Crystal & Space group & Case & measured & Method & Remark & Result \\
\hline
rock-salt SrS & Fm-3m & - & - & LAK & - & effective mass of electrons 0.43 m_e \\
Mg2SnSiN4 & I-4, tetragonal & at 8 GPa & - & GW (G0W0 from PBE) & - & calculated bandgap 3.79 eV \\
MoH & P4_2/mmc, tetragonal & - & - & PBE & - & N(E) within ~0.2 eV of EF 0.560 states/eV per atom; mean Fermi speed 4.888 10⁵ m/s \\
CoNi2Fe2 & R3m & - & - & PBEsol & - & net magnetization 1.57 μB/atom \\
In2GeSiO7 & Cm, monoclinic & - & - & r2SCAN & doubtful & hole effective mass (harmonic mean over directions) 1.866 m_e \\
Al6Se5S & Cm, monoclinic & - & - & MACE-MPA-0+D3(BJ) (machine-learned potential) & - & K0 39 GPa \\
Hf6Co16Si7 & Fm-3m, cubic & - & a = 11.404 Å (Th6Mn23 type (G phase)) & PBE & - & unit cell dimension a 11.33 Å \\
Ta2O5 & Pmm2, orthorhombic & +0.75% shear strain between [001] and [100] & unstrained Ta2O5 (Amm2): band gap 4.0 eV (powder, diffuse reflectance) & r2SCAN & - & calculated lowest direct band-gap energy E_dir 3.138 eV \\